Simulation summary

According to r2SCAN, tetragonal F4 Mn2 P2 Sr3 [I4/mmm] has a largest atomic moment of 3.75 μB, a magnetisation of 0.00 T and a lead of parallel spins over the best other order of -565 meV per magnetic atom.
At the r2SCAN level, FeAsSe [P2/m] shows a largest atomic moment of 1.10 μB, a magnetisation of 0.00 T, a size of the spin polarisation at Fermi level of 19 % and a lead of parallel spins over the best other order of -31 meV per magnetic atom.
At the r2SCAN level, triclinic Fe1 Mn3 Se5 [P1] shows a largest atomic moment of 4.08 μB, a magnetisation of 0.47 T, a size of the spin polarisation at Fermi level of 100 % and a lead of parallel spins over the best other order of -189 meV per magnetic atom.
According to r2SCAN, Eu3AuO6 [P-1] has a largest atomic moment of 5.99 μB, a magnetisation of 1.47 T and a lead of parallel spins over the best other order of 4 meV per magnetic atom.
At the r2SCAN level, orthorhombic B4 Cr1 Ni3 [Pmc21] shows a largest atomic moment of 0.94 μB, a magnetisation of 0.18 T, a size of the spin polarisation at Fermi level of 33 % and a lead of parallel spins over the best other order of 4.9 meV per magnetic atom.
According to r2SCAN, D019 Fe3Ga has a largest atomic moment of 2.61 μB, a magnetisation of 1.76 T, a size of the spin polarisation at Fermi level of 22 % and a lead of parallel spins over the best other order of 60.7 meV per magnetic atom. When Fe3Ga (Fm-3m) is measured, the ordered moment is 2.5 μB (for Fe).
At the r2SCAN+U level, BeMnAlO4 [Pnma] shows a largest atomic moment of 3.49 μB.
According to r2SCAN+U, Ac3BiFe4O12 [Pm] has a largest atomic moment of 3.92 μB, a magnetisation of 0.00 T and a lead of parallel spins over the best other order of -252 meV per magnetic atom.
At the r2SCAN level, tetragonal Co2 Mn2 N1 [P4/mmm] shows a largest atomic moment of 3.94 μB, a magnetisation of 2.17 T, a size of the spin polarisation at Fermi level of 53 % and a lead of parallel spins over the best other order of 12.8 meV per magnetic atom.
According to PBE, orthorhombic Co1 O3 Rb2 [Cmcm] has a largest atomic moment of 2.47 μB, a magnetisation of 0.00 T and a lead of parallel spins over the best other order of -235 meV per magnetic atom.
At the r2SCAN+U level, Lu4CoMnO8 [P2/m] (remark: the magnetic order is undecided) shows a largest atomic moment of 4.20 μB, a magnetisation of 0.00 T and a lead of parallel spins over the best other order of -2.7 meV per magnetic atom.
At the r2SCAN+U level, orthorhombic Mn2 O3 Rb1 [C2221] shows a largest atomic moment of 3.95 μB, a magnetisation of 0.00 T and a lead of parallel spins over the best other order of -48 meV per magnetic atom.